thortveitite-type Mg2As2O7 (space group C2/m); PET-OMat-S+D3(BJ) (machine-learned potential); volume 12.0 Å³ per atom [measured: volume 11.77 Å³/atom (diffraction)]
hexagonal MoNbS4 (space group P-6m2), at 1.5 GPa; DFT-LDA; density of states within about 0.2 eV of the Fermi level 0.433 states/eV per atom